{"compound": "YHfCu4", "space_group": "P4/mmm", "method": "PBEsol", "volume [Å³ per atom]": 15.7}
{"compound": "Ti5CrRh4", "space_group": "P4/mmm", "method": "r²SCAN", "volume [Å³ per atom]": 14.5}
{"compound": "Ta2Nb2W5", "space_group": "Immm", "method": "r²SCAN", "volume [Å³ per atom]": 16.7}
{"compound": "Hf2CoN2", "space_group": "I4/mmm", "method": "r²SCAN", "volume [Å³ per atom]": 11.6}
{"compound": "Mn3FeZn2Al2", "space_group": "Fmmm", "method": "PET-OMat-S (machine-learned potential)", "volume [Å³ per atom]": 13.2}
{"compound": "NbS2H", "space_group": "R3m", "method": "HSE06+D3", "volume [Å³ per atom]": 14.8}
{"compound": "K6H4ClF", "space_group": "C2/m", "method": "HISS", "volume [Å³ per atom]": 23.5}
{"compound": "In4Al4P6SbAs", "space_group": "Cm", "method": "PBEsol", "volume [Å³ per atom]": 24.1}
{"compound": "Ca3Mg4Y2", "space_group": "P-3m1", "method": "PBEsol", "volume [Å³ per atom]": 29.5}
{"compound": "Ca4Bi2AsPO12", "space_group": "Cm", "method": "r²SCAN", "volume [Å³ per atom]": 14.5}
{"compound": "Y3Rh2Au3", "space_group": "P-62m", "method": "MACE-MPA-0 (machine-learned potential)", "volume [Å³ per atom]": 21.2}
{"compound": "Lu3Te2SeH3", "space_group": "R32", "method": "PBEsol", "volume [Å³ per atom]": 16.8}
{"compound": "La3Au4Sn2", "space_group": "C2/m", "method": "r²SCAN", "volume [Å³ per atom]": 25.5}
{"compound": "BaPbI", "space_group": "R-3m", "method": "rev-vdW-DF2", "volume [Å³ per atom]": 43.7}
{"compound": "HfTi2Ga2", "space_group": "P4/mbm", "method": "PBEsol", "volume [Å³ per atom]": 16.7}
{"compound": "W2Ni3IrCo2", "space_group": "Pm", "method": "MACE-MPA-0 (machine-learned potential)", "volume [Å³ per atom]": 12.4}
{"compound": "CdWSe4", "space_group": "Pnc2", "method": "PBEsol", "volume [Å³ per atom]": 22.6}
{"compound": "SiBiTe3", "space_group": "P-31m", "method": "SevenNet-0+D3(BJ) (machine-learned potential)", "volume [Å³ per atom]": 31.5}
{"compound": "MnFeCu2Te4", "space_group": "P-42m", "method": "MACE-MPA-0 (machine-learned potential)", "remark": "not the ground state", "volume [Å³ per atom]": 26.4}
{"compound": "MoO2", "space_group": "Fm-3m", "experiment": "MoO2 (P21/c): volume 10.96 Å³/atom (diffraction)", "method": "MACE-MPA-0 (machine-learned potential)", "volume [Å³ per atom]": 10.7}
{"compound": "ScAsS4", "space_group": "P-1", "method": "r2SCAN+D3(BJ)", "volume [Å³ per atom]": 22.6}
{"compound": "Mn2FeCo", "space_group": "I-4m2", "method": "SevenNet-0 (machine-learned potential)", "volume [Å³ per atom]": 10.7}
{"compound": "SrAlInGe2O8", "space_group": "P3", "method": "PBEsol", "volume [Å³ per atom]": 15.8}
{"compound": "SrZnCl4", "space_group": "I41/a", "method": "SevenNet-0 (machine-learned potential)", "volume [Å³ per atom]": 26.5}